Computed values

VPtNa₂O₄ [C2/m, no. 12] was studied in DFT-PBE, where its mass per unit volume equals 5.354 g/cm^3, its average nearest-neighbour interatomic distance equals 1.948 Å, its unit-cell parameter a equals 12.91 Å, its unit-cell parameter b equals 3.037 Å, its lattice parameter c equals 6.281 Å and its lattice parameter β (conventional cell) equals 116.3 degrees. TiS [P-6m2, no. 187] was studied in DFT-PBEsol, where its mass per unit volume equals 4.635 g/cm^3, its average nearest-neighbour interatomic distance equals 2.449 Å, its unit-cell parameter a equals 3.221 Å, its lattice parameter c equals 3.187 Å and its minimum distance from Ti to any other atom equals 2.449 Å. Measurements on it find a = 3.287, c = 3.21 Å (powder). Measurements on TiS (rhombohedral, high temperature form) find a density of 4.5 g/cm³. Within DFT-PBEsol, TaRuSn₂O₆ [Fm-3m, no. 225] is found to have a mass per unit volume of 8.192 g/cm^3, an average nearest-neighbour interatomic distance of 2.145 Å, a unit-cell parameter a of 7.932 Å and an average nearest-neighbor distance at the 6-coordinate Ru site of 1.987 Å. Within DFT-PBEsol, PbCaGe₂O₆ [P4/mmm, no. 123] is found to have a mass per unit volume of 7.440 g/cm^3, an average nearest-neighbour interatomic distance of 2.049 Å, a unit-cell parameter a of 5.367 Å, a lattice parameter c of 3.785 Å and an average nearest-neighbor distance at the 12-coordinate Ca site of 2.654 Å. Within DFT-PBEsol, Al₇Pt₂Nb₃ [Fmmm, no. 69] is found to have a mass per unit volume of 7.596 g/cm^3, an average nearest-neighbour interatomic distance of 2.742 Å, a unit-cell parameter a of 5.562 Å, a unit-cell parameter b of 8.108 Å, a lattice parameter c of 16.63 Å and an average nearest-neighbor distance at the 12-coordinate Pt site of 2.811 Å. InSi₂SbO₈ [I-4m2, no. 119] was studied in DFT-PBEsol, where its mass per unit volume equals 5.411 g/cm^3, its average nearest-neighbour interatomic distance equals 1.717 Å, its unit-cell parameter a equals 6.544 Å, its lattice parameter c equals 6.030 Å and its average nearest-neighbor distance at the 8-coordinate Sb site equals 2.136 Å. Within PBE+D3(BJ), Mo4S3Se5 [P3m1] (P3m1 order with 25% unlike pairs) is found to have a mass per unit volume of 6.452 g/cm^3, an average nearest-neighbour interatomic distance of 2.475 Å, a unit-cell parameter a of 3.227 Å and a lattice parameter c of 24.96 Å. BiTeI [P63mc] was studied in r2SCAN+D3(BJ), where its mass per unit volume equals 6.636 g/cm^3, its average nearest-neighbour interatomic distance equals 3.118 Å, its unit-cell parameter a equals 4.360 Å, its lattice parameter c equals 14.09 Å and its average nearest-neighbor distance at the 3-coordinate I site equals 3.278 Å. In the lab, BiTeI (P3m1) shows a density of 6.91 g/cm³. Co2PF [R-3m] was studied in DFT-PBEsol, where its mass per unit volume equals 6.899 g/cm^3, its average nearest-neighbour interatomic distance equals 2.216 Å, its unit-cell parameter a equals 2.681 Å, its lattice parameter c equals 19.47 Å and its average nearest-neighbor distance at the 6-coordinate Co site equals 2.243 Å. HfAl₂CaO₆ [P4/mmm, no. 123] was studied in DFT-PBEsol, where its mass per unit volume equals 6.340 g/cm^3, its average nearest-neighbour interatomic distance equals 1.960 Å, its unit-cell parameter a equals 3.631 Å, its lattice parameter c equals 7.319 Å and its average nearest-neighbor distance at the 12-coordinate Ca site equals 2.683 Å. Sn2Ta2TiSe10 [P3m1] was studied in rev-vdW-DF2, where its mass per unit volume equals 6.750 g/cm^3, its average nearest-neighbour interatomic distance equals 2.646 Å, its unit-cell parameter a equals 3.645 Å and its average nearest-neighbor distance at the 6-coordinate Sn site equals 2.688 Å. Within DFT-PBEsol, fluorite-type CoSi2 [Fm-3m] is found to have a mass per unit volume of 5.106 g/cm^3, an average nearest-neighbour interatomic distance of 2.299 Å, a unit-cell parameter a of 5.310 Å and an average nearest-neighbor distance at the 8-coordinate Co site of 2.299 Å. In the lab, it shows a density of 4.94 g/cm³ (cubic, theoretical density) and a = 5.36 Å (fluorite, 298 K). Within PBE+D3(BJ), Se [P3₁21, no. 152] (at p = 1 GPa) is found to have a mass per unit volume of 5.616 g/cm^3, an average nearest-neighbour interatomic distance of 2.452 Å and a minimum distance from Se to any other atom of 2.452 Å. Experimentally, Se (P3121) at ambient pressure has a density of 4.82 g/cm³ (298 K). Within DFT-PBE, TiSe₂ [Fm-3m, no. 225] (at p = 2 GPa) is found to have a mass per unit volume of 5.479 g/cm^3, an average nearest-neighbour interatomic distance of 2.726 Å and a minimum distance from Ti to any other atom of 2.726 Å. Measurements on TiSe2 (hexagonal, P-3m1) at ambient pressure find a density of 5.26 g/cm³. OsNBr [P-6m2, no. 187] was studied in rVV10, where its mass per unit volume equals 10.24 g/cm^3, its average nearest-neighbour interatomic distance equals 2.415 Å, its unit-cell parameter a equals 2.973 Å, its lattice parameter c equals 12.04 Å and its first-shell ⟨d⟩ at the Os site equals 2.601 Å. SnCaO₂ [P4mm, no. 99] was studied in PBE+D3(BJ), where its mass per unit volume equals 4.624 g/cm^3, its average nearest-neighbour interatomic distance equals 2.216 Å, its unit-cell parameter a equals 3.982 Å and its average nearest-neighbor distance at the 4-coordinate Ca site equals 2.271 Å. Within DFT (r2SCAN), PbAlBa [P-6m2, no. 187] is found to have a mass per unit volume of 6.084 g/cm^3, an average nearest-neighbour interatomic distance of 3.083 Å, a unit-cell parameter a of 4.736 Å, a lattice parameter c of 5.219 Å and an average nearest-neighbor distance at the 3-coordinate Pb site of 2.734 Å. Within DFT-PBEsol, D022 Al₃Nb [I4/mmm, no. 139] is found to have a mass per unit volume of 4.619 g/cm^3, an average nearest-neighbour interatomic distance of 2.702 Å, a unit-cell parameter a of 3.821 Å, a lattice parameter c of 8.564 Å and an average nearest-neighbor distance at the 12-coordinate Nb site of 2.813 Å. Experiment gives Al3Nb (I4/mmm) a = 3.841, c = 8.609 Å (D0_22). Experiment gives Al3Nb (tetragonal, I4/mmm) a density of 4.46 g/cm³ (theoretical density). RhNb [P4/mmm, no. 123] was studied in DFT-PBE, where its mass per unit volume equals 10.25 g/cm^3, its average nearest-neighbour interatomic distance equals 2.800 Å, its unit-cell parameter a equals 2.863 Å, its lattice parameter c equals 3.869 Å and its average nearest-neighbor distance at the 12-coordinate Rh site equals 2.821 Å. Experimentally, it has a = 2.842, c = 3.809 Å (diffraction). NiRuGe₄ [R-3m, no. 166] was studied in DFT-PBE, where its mass per unit volume equals 7.516 g/cm^3, its average nearest-neighbour interatomic distance equals 2.503 Å, its unit-cell parameter a equals 4.112 Å, its lattice parameter c equals 20.38 Å and its average nearest-neighbor distance at the 10-coordinate Ge site equals 2.763 Å. Al₂YLuO₆ [P4/mmm, no. 123] was studied in DFT-PBE, where its mass per unit volume equals 6.769 g/cm^3, its average nearest-neighbour interatomic distance equals 2.002 Å, its unit-cell parameter a equals 3.703 Å, its lattice parameter c equals 7.405 Å and its average nearest-neighbor distance at the 12-coordinate Lu site equals 2.613 Å. Co₂Zr [Fd-3m, no. 227] was studied in DFT-PBEsol, where its mass per unit volume equals 8.836 g/cm^3, its average nearest-neighbour interatomic distance equals 2.542 Å, its unit-cell parameter a equals 6.799 Å and its average nearest-neighbor distance at the 6-coordinate Co site equals 2.404 Å. Experiment gives Co2Zr (Fd-3m) a density of 8.46 g/cm³ and a = 6.96 Å (polycrystal, X-ray diffraction at room temperature). Within DFT (LDA), Cu₃Au₃Sb₂ [Pmm2, no. 25] is found to have a mass per unit volume of 12.57 g/cm^3, an average nearest-neighbour interatomic distance of 2.613 Å, a unit-cell parameter a of 4.045 Å, a lattice parameter c of 6.037 Å and a first-shell ⟨d⟩ at the Au site of 2.886 Å. Within DFT-PBEsol, CdZnCa₄Li₂ [R-3m, no. 166] is found to have a mass per unit volume of 2.719 g/cm^3, an average nearest-neighbour interatomic distance of 3.229 Å, a unit-cell parameter a of 5.335 Å, a lattice parameter c of 26.16 Å and an average nearest-neighbor distance at the 8-coordinate Zn site of 3.235 Å. KN₃ [P4/mmm, no. 123] was studied in DFT-PBEsol, where its mass per unit volume equals 1.972 g/cm^3, its average nearest-neighbour interatomic distance equals 1.623 Å, its unit-cell parameter a equals 3.547 Å, its lattice parameter c equals 5.428 Å and its average nearest-neighbor distance at the 8-coordinate K site equals 2.938 Å. Measurements on KN3 (I4/mcm) find a density of 2.038 g/cm³. Within DFT-PBEsol, In2Ga4AlN7 [Imm2] is found to have a mass per unit volume of 6.106 g/cm^3, an average nearest-neighbour interatomic distance of 1.985 Å, a unit-cell parameter a of 3.257 Å, a unit-cell parameter b of 3.258 Å, a lattice parameter c of 32.47 Å and an average nearest-neighbor distance at the 4-coordinate N site of 2.002 Å. Within DFT-PBEsol, Zn₃HgPbS₅ [R3m, no. 160] is found to have a mass per unit volume of 5.565 g/cm^3, an average nearest-neighbour interatomic distance of 2.403 Å, a unit-cell parameter a of 3.910 Å, a lattice parameter c of 51.66 Å and an average nearest-neighbor distance at the 4-coordinate Pb site of 2.803 Å. perovskite ZnGeO₃ [Pnma, no. 62] was studied in DFT (r2SCAN), where its mass per unit volume equals 6.636 g/cm^3, its average nearest-neighbour interatomic distance equals 1.917 Å, its unit-cell parameter a equals 5.083 Å, its unit-cell parameter b equals 7.324 Å, its lattice parameter c equals 5.002 Å and its minimum distance from Zn to any other atom equals 2.018 Å. W₂Sn₂S₇Se [P3m1, no. 156] was studied in PBE+D3(BJ), where its mass per unit volume equals 6.347 g/cm^3, its average nearest-neighbour interatomic distance equals 2.515 Å, its unit-cell parameter a equals 3.362 Å, its lattice parameter c equals 24.28 Å and its average nearest-neighbor distance at the 6-coordinate W site equals 2.457 Å. Within DFT-PBE, Ag2CoSn [Fm-3m] is found to have a mass per unit volume of 9.203 g/cm^3, an average nearest-neighbour interatomic distance of 2.846 Å, a unit-cell parameter a of 6.572 Å and an average nearest-neighbor distance at the 8-coordinate Co site of 2.846 Å. Within DFT-PBE, KSbS₂ [R-3m, no. 166] is found to have a mass per unit volume of 3.505 g/cm^3, an average nearest-neighbour interatomic distance of 2.906 Å, a unit-cell parameter a of 4.072 Å, a lattice parameter c of 22.27 Å and an average nearest-neighbor distance at the 6-coordinate Sb site of 2.806 Å. Experimentally, KSbS2 (monoclinic, C2/c) has a density of 3.26 g/cm³ (X-ray density). Within DFT-PBEsol, CuIn3 [R-3m] is found to have a mass per unit volume of 7.863 g/cm^3, an average nearest-neighbour interatomic distance of 2.799 Å, a unit-cell parameter a of 3.407 Å, a lattice parameter c of 25.71 Å and an average nearest-neighbor distance at the 12-coordinate In site of 3.201 Å.